Simulation summary

We ran r²SCAN on Co3MnB2 (Fmm2) and found that its computed VBM–CBM gap is 0.0 eV.
When Ta4Cr3 (P6/mmm) (+1.2% uniaxial strain along [0001]) is calculated with LDA, the electronic DOS in a window of about ±0.2 eV centered on the Fermi energy is 0.809 states/eV per atom.
When L1₁-ordered CuPt (ε_biax = +4.5% in the (11-20) plane) is calculated with MS1, the volume per atom is 14 A^3/atom.
When AlInBSb3 (P3m1) is calculated with HSE06, the volume per atom is 27 A^3/atom.
Experiment gives AlSb (F-43m) a formation enthalpy of -50.4 kJ/mol (298 K). When aluminum antimonide (F-43m) is calculated with AM05, the formation energy from the elements is -0.1 eV/atom.
When SnBa2I6 (C2/m) (fixed Sr2SnI6 cell) is calculated with DD-r²SCANH, the computed minimum direct band gap is 3.863 eV.
When Cu2InYTe4 (P2/m) is calculated with AM05, the computed VBM–CBM gap is 0.0 eV.
We ran mBEEF on SnMoS4 (I-4) (remark: doubtful: the gap is so narrow that the bands may be inverted) and found that its m_e* is 0.50 mₑ.
When GaAgPdPt (P4mm) is calculated with PET-OMat-S (machine-learned potential), the volume per atom is 16 A^3/atom.
When CoRu4Mo (R3) is calculated with HSE06, the volume per atom is 13 A^3/atom.
When zinc-blende CdSe (F-43m) (+1.5% biaxial strain in the (111) plane) is calculated with PBEsol, the strain energy per atom is 3.090 meV per atom and the ⟨σ_∥⟩ (tension positive) is 1.251 GPa.
When Cr (Im-3m) is measured, the band gap is 0 eV (a metal, no gap). When δ-chromium is calculated with HSE06, the computed VBM–CBM gap is 0.0 eV.